Calculated properties

## tetragonal barium titanate, at 4 GPa
PW91 results
volume: 12.9 Å³/atom
experiment: BaTiO3 (P4mm) at ambient pressure: volume = 12.86 Å³/atom (diffraction)